DFT results

crystal	space group	system	expt.	method	remark	result
purple plague (AuAl2)	No. 225	+1.5% uniaxial strain along [001]	-	PBE	-	lowest optical phonon frequency at Γ (imaginary shown as negative) 216.4 cm-1
RbAg4In6	No. 187	-	-	SevenNet-l3i5 (machine-learned potential)	-	lowest optical phonon frequency at Γ (imaginary shown as negative) 27.29 cm-1
ZnAl2	No. 164	-3% biaxial strain in the (0001) plane	-	PBE	doubtful: the k-mesh, or the interpolation on it, may be too coarse	lowest optical phonon frequency at Γ (imaginary shown as negative) 84.80 cm-1
A-type yttrium(III) oxide	No. 164	-	-	CHGNet 0.3.0 (machine-learned potential)	-	lowest optical phonon frequency at Γ (imaginary shown as negative) 117.5 cm-1
Rb2TaNbO6	No. 123	-	-	PBEsol	-	lowest optical phonon frequency at Γ (imaginary shown as negative) -223.8 cm-1; average high-frequency dielectric constant 6.297; static refractive index n(0) averaged over directions 2.509
SnSi3C4	No. 38	-	-	SevenNet-l3i5 (machine-learned potential)	-	lowest optical phonon frequency at Γ (imaginary shown as negative) 150.9 cm-1
alpha-lead monoxide	No. 129	-	-	PBE+D3	-	lowest optical phonon frequency at Γ (imaginary shown as negative) 75.30 cm-1
YScGaN3	No. 156	-	-	PBE	-	lowest optical phonon frequency at Γ (imaginary shown as negative) 82.07 cm-1; average high-frequency dielectric constant 9.693
tantalum(IV) sulfide (TaS2)	No. 164	on the lattice of HfS2	-	PBE+D3(BJ)	-	lowest optical phonon frequency at Γ (imaginary shown as negative) 128.7 cm-1
Zr3Si3N8	No. 146	-	-	PET-OMAD-S (machine-learned potential)	-	lowest optical phonon frequency at Γ (imaginary shown as negative) 114.9 cm-1
wurtzite silicon carbide	-	+0.75% biaxial strain in the (10-10) plane	unstrained SiC (2H, P63mc): refractive index = 2.6686 (at 500 nm); unstrained SiC (P63mc): electronic permittivity = 6.84 (along c, long-wavelength limit of Cauchy fit to measured indices)	PBEsol	-	lowest optical phonon frequency at Γ (imaginary shown as negative) 253.1 cm-1; average high-frequency dielectric constant 7.197; static refractive index n(0) averaged over directions 2.683
Cd3Zn3S5Se	Pmm2	-	-	PET-MAD-S 1.6 (machine-learned potential)	-	lowest optical phonon frequency at Γ (imaginary shown as negative) -118.8 cm-1
HfTaSi	No. 46	-	-	PET-OMAD-S (machine-learned potential)	-	lowest optical phonon frequency at Γ (imaginary shown as negative) 101.2 cm-1
tetragonal SrTiO3	I4/mcm	-3% biaxial strain in the (001) plane, other dimensions held	-	MACE-MPA-0+D3(BJ) (machine-learned potential)	-	lowest optical phonon frequency at Γ (imaginary shown as negative) 80.91 cm-1
Na2Cd3Te4	No. 215	-	-	optB88-vdW	doubtful	lowest optical phonon frequency at Γ (imaginary shown as negative) -327.5 cm-1
MnP-type NiSi	Pnma	+2.4% uniaxial strain along [001]	-	PBE	-	lowest optical phonon frequency at Γ (imaginary shown as negative) 147.0 cm-1